| Formula | Symmetry | Case | Functional | Volume [Å³ per atom] | lab value |
|---|---|---|---|---|---|
| FeIn4 | Im-3m, cubic | magnetic configuration: parallel | GGA-PBEsol | 22.5 | - |
| Ca2SnZnO4 | P2/m, monoclinic | under 16 GPa | PET-OMAD-S (machine-learned potential) | 11.9 | - |
| YInI | P-3m1 | - | rev-vdW-DF2 | 32.6 | - |
| L12 VPd3 | - | -1% (001) biaxial strain | AM05 | 13.9 | unstrained VPd3 (I4/mmm): volume = 14.34 Å³/atom (diffraction) |